Simulation summary

triclinic Mn16GeSi15O48 [P1]
functional: r²SCAN+U
net spin moment: 0.0 μB/atom

tetragonal La2Sc2O(1 0 0) slab [P4/mmm]
functional: r²SCAN+rVV10
surface energy γ: 0.9 J/m^2

Co3Ga [P63/mmc]
functional: DFT-r2SCAN
largest local moment: 1.77 μ_B
spontaneous magnetization: 1.27 T
abs(P(EF)): 73 %

hexagonal Ba5Zn5In(0001) slab [P-6m2]
functional: RPBE
Ead of N using RPBE: -0.57 eV

rhombohedral Sb2Se2S [R-3m]
functional: DFT-HSE06
theoretical bandgap energy: 0.1 eV
experiment: Sb2Se2S (alloy, Pnma): band gap 1.25 eV (nanostructure, optical absorption)

Y3BiRu4O14 [R-3m]
functional: DFT-r2SCAN
net spin moment: 0.0 μB/atom

tetragonal Ba8Ag7InTe8F8 [I-4m2]
functional: r²SCAN+rVV10
theoretical bandgap energy: 1.1 eV

TaVO5 [Pnma]
functional: DFT-HSE06
average volume per atom: 16 A^3/atom
experiment: volume 16.19 Å³/atom (diffraction)